Q: What does r2SCAN give for AgAl2LiSe3Te in P1, triclinic?
A: The mean distance from Ag to its 4 nearest neighbours is 2.701 Å.

Task: estimate the r2SCAN+rVV10 result for Mo2SSeTe2 in R3m, rhombohedral (-1.2% biaxial strain in the (0001) plane).
Answer: energy relative to the unstrained cell 3.962 meV/atom and mean in-plane stress, positive in tension -2.440 GPa

Q: What does HSE06 give for VAu4 in C2/m?
A: The net magnetic moment is 0.00 μB per atom.
Experimentally, VAu4 (Ni4Mo type, I4/m) has a saturation moment per atom of 0.184 μB.

Task: estimate the PBEsol result for O4VY in P4/nbm, tetragonal (remark: without LO-TO splitting).
Answer: highest zone-center phonon frequency 798 cm⁻¹
In experiments on O4VY (I41/amd), the highest zone-centre phonon is 891 cm⁻¹ (powder, FT-Raman).

Q: What does PET-OMAD-S (machine-learned potential) give for HfP6Sc3Ta2 in C2/m, monoclinic?
A: The volume is 17.0 Å³ per atom.

Q: What does SCAN+rVV10 give for AsGa in P42/mnm, tetragonal (+2.4% biaxial strain in the (001) plane) (remark: doubtful: the cell isn't fully relaxed)?
A: The volume is 24.7 Å³ per atom.
As measured, unstrained AsGa (F-43m) has a volume of 22.59 Å³/atom (diffraction).

Task: estimate the PBEsol result for V2TiSiC4 in P3m1 (+0.75% uniaxial strain along [0001]).
Answer: volume 11.4 Å³ per atom

Task: estimate the r2SCAN+rVV10 result for GaInSSe in C2/m, monoclinic.
Answer: volume 24.4 Å³ per atom

Q: What does PBEsol+D3(BJ) give for Ga5P3Sb2 in R3m, rhombohedral (+3% biaxial strain in the (11-20) plane)?
A: The calculated band gap is 0.00 eV.

Task: estimate the PBEsol result for LiMgRbSe2 in I-4m2, tetragonal.
Answer: calculated band gap 2.46 eV

Task: estimate the HSE06 result for Cd4SSe2Te in I-42m, tetragonal.
Answer: hole mass (harmonic mean over directions) 0.300 m_e

Q: What does r2SCAN give for AlAs2Ga in C2/m, monoclinic?
A: The lowest optical phonon at the zone centre (negative if imaginary) is 58.02 cm⁻¹, the mean lattice thermal conductivity at 300 K is 29.78 W/(m K) and the mean lattice thermal conductivity at 300 K with a single isotope of each element is 30.23 W/(m K).
Measurements on Al0.5Ga0.5As (alloy, F-43m) find a thermal conductivity of 11 W/(m K) (alloy).

Task: estimate the PBEsol result for As2Ga7P3Sb2 in R3m, rhombohedral (+1.2% shear strain between [11-20] and [0001]) (remark: without LO-TO splitting).
Answer: highest zone-center phonon frequency 361 cm⁻¹

Task: estimate the PBEsol result for WC-type MoP (+1% biaxial strain in the (0001) plane).
Answer: resistivity from phonons at 300 K (in the basal plane) 11.95 μΩ cm, resistivity from phonons at 300 K (along c) 8.673 μΩ cm, electron-phonon coupling constant λ 0.267 and electrons' mean free path at 300 K 10.75 nm

Task: estimate the r2SCAN result for SiYZn in I41md, tetragonal (on the lattice of LaZnSi).
Answer: resistivity at 300 K 43.8 μΩ cm

Task: estimate the SevenNet-0 (machine-learned potential) result for MoNb2Ti in Fm-3m, cubic.
Answer: bulk modulus 178 GPa

Task: estimate the r2SCAN-L result for PtPd2Cd in P4/mmm.
Answer: density of states within about 0.2 eV of the Fermi level 0.895 states/eV per atom and mean Fermi velocity 3.613 10⁵ m/s

Task: estimate the HSE06 result for SnTa2 in P63/mmc, hexagonal (on the lattice of Ta2Al).
Answer: lowest optical phonon at the zone centre (negative if imaginary) -85.05 cm⁻¹

Task: estimate the r2SCAN+D3(BJ)-ATM result for F3Lu in Pm-3m, cubic (started as R-3c).
Answer: mean electronic relative permittivity 1.945, long-wavelength refractive index (mean over directions) 1.395 and birefringence (extraordinary less ordinary index) 0.000
Experiment gives F3Lu (Pnma) an electronic permittivity of 2.367 (along b, 295 K, polarized infrared reflectance) and a refractive index of 1.525 (at 589 nm).

Task: estimate the AM05 result for ZnGaNO in Pmc21.
Answer: volume 11.7 Å³ per atom

Task: estimate the HSE06 result for AgInTe2 in I-42m (+1% biaxial strain in the (110) plane, other dimensions held).
Answer: calculated band gap 1.67 eV
Experimentally, unstrained AgInTe2 (I-42d) has a band gap of 0.96 eV.

Task: estimate the r2SCAN result for Ca3P6W2 in I4/mmm, tetragonal.
Answer: formation energy -0.62 eV per atom

Q: What does MS2 give for AlPS2Te2 in P1, triclinic?
A: The calculated band gap is 1.19 eV.

Q: What does HSE06 give for AuCu5 in P-62m, hexagonal?
A: The volume is 13.0 Å³ per atom.

Q: What does r2SCAN+rVV10 give for CsAgMgTe2 in I-4m2?
A: The volume is 33.0 Å³ per atom.

Task: estimate the r2SCAN result for AlHg2KS4 in I222, orthorhombic.
Answer: lattice constant a 6.452 Å, lattice constant b 7.592 Å, lattice constant c 8.538 Å, density 4.729 g/cm³, mean distance to the nearest neighbour 2.435 Å and shortest distance from Al to its first shell of neighbours 2.271 Å

Task: estimate the HSE06 result for CdCu2SSeSiTe2 in Cm, monoclinic.
Answer: calculated smallest direct gap 1.272 eV

Task: estimate the r2SCAN result for AlCNbZr in P63mc, hexagonal.
Answer: formation energy -0.71 eV per atom

Task: estimate the r2SCAN+rVV10 result for Sn2Ge3Se2Te3 in R3m.
Answer: formation energy -0.17 eV per atom

Task: estimate the PBEsol result for BaCu2HfS4 in I222.
Answer: formation energy -1.17 eV per atom

Task: estimate the r2SCAN result for InPS3 in Immm.
Answer: lattice constant a 7.022 Å, lattice constant b 7.892 Å, lattice constant c 8.984 Å, density 3.228 g/cm³, mean distance to the nearest neighbour 2.269 Å and mean distance from In to its 13 nearest neighbours 3.535 Å

Task: estimate the MACE-MPA-0 (machine-learned potential) result for Gd3NSc in Pm-3m, cubic.
Answer: longitudinal speed of sound in a polycrystal 4.167 km/s, transverse speed of sound in a polycrystal 2.450 km/s and elastic Debye temperature 280.2 K